[DFT-r2SCAN] hexagonal CaRh₂Ga₃ (P6/mmm, No. 191): atomic volume = 17.2 Å³/atom
[r2SCAN+rVV10] PbBi2O4 (C2/m): atomic volume = 17.8 Å³/atom
[r2SCAN+U+rVV10] monoclinic Fe₂(C₂O₄)(HPO₄)₂·4H₂O (P2₁/c, No. 14): atomic volume = 9.3 Å³/atom; vs experimental value: volume 9.59 Å³/atom (120 K, diffraction)
[DFT-r2SCAN] tetragonal CsTl(HF₂)₂ (I422, No. 97): atomic volume = 16.8 Å³/atom
[DFT-r2SCAN] trigonal RaHfTeO₆ (P3̄1c, No. 163): atomic volume = 16.7 Å³/atom
[r2SCAN+U+rVV10] monoclinic CuSb₂Xe₂F₁₆ (P2₁/c, No. 14): atomic volume = 16.6 Å³/atom
[DFT-r2SCAN] orthorhombic Ta₃Nb₃Rh₂ (Pmm2, No. 25): atomic volume = 17.0 Å³/atom
[DFT-r2SCAN] orthorhombic SrAu₂Ga (Pnma, No. 62): atomic volume = 22.2 Å³/atom
[r2SCAN+rVV10] TlAsBr3 (C2/m): atomic volume = 36.4 Å³/atom
[r2SCAN+rVV10] FrMgP (P4/nmm): atomic volume = 30.0 Å³/atom
[r2SCAN+U] triclinic MgZnNiMnTi₄O₁₂ (P1, No. 1): atomic volume = 10.4 Å³/atom
[DFT-r2SCAN] monoclinic Zr₂Ti₂Co₂In₅ (P2/m, No. 10): atomic volume = 19.1 Å³/atom
[DFT-r2SCAN] orthorhombic Pd₂CuIn (Pmmn, No. 59): atomic volume = 15.2 Å³/atom
[DFT-r2SCAN] RhZr3S6 (R-3): atomic volume = 19.9 Å³/atom
[DFT-r2SCAN] orthorhombic NiRhSn₂ (Pnnm, No. 58): atomic volume = 18.2 Å³/atom
[DFT-r2SCAN] ScFe4Al (F-43m): atomic volume = 13.7 Å³/atom
[r2SCAN+rVV10] orthorhombic Ba₂ZrS₄ (Pnma, No. 62): atomic volume = 29.5 Å³/atom
[DFT-r2SCAN] orthorhombic TiCoZn₂ (Pmmn, No. 59): atomic volume = 13.3 Å³/atom
[DFT-r2SCAN] monoclinic Dy₂GeO₅ (C2/c, No. 15): atomic volume = 14.0 Å³/atom
[r2SCAN+rVV10] MgBr2 (R-3m): atomic volume = 26.6 Å³/atom
[DFT-r2SCAN] trigonal BaMg₂CoH₈ (P3̄m1, No. 164): atomic volume = 10.2 Å³/atom
[r2SCAN+U] monoclinic BaNi₃(P₂O₇)₂ (P2₁/c, No. 14): atomic volume = 11.8 Å³/atom
[DFT-r2SCAN] tetragonal Rh₂HfSn (I4/mmm, No. 139): atomic volume = 16.7 Å³/atom
[DFT-r2SCAN] monoclinic Mg₂CuAuSb₂ (Pm, No. 6): atomic volume = 21.2 Å³/atom